Calculated properties

In the lab, TlCu2Se2 (I4/mmm) shows a formation enthalpy of -118.6 kJ/mol (298 K, EMF of cells with a Cu+ solid electrolyte). With DFT-r2SCAN, we obtain for TlCu2Se2 (I4/mmm) a formation energy of -0.32 eV per atom. Calculations on LiMgPt$_{2}$ (Fm$\bar{3}$m, #225) with DFT-r2SCAN yield a phonon-limited resistivity at 300 K of 3.4 μΩ cm.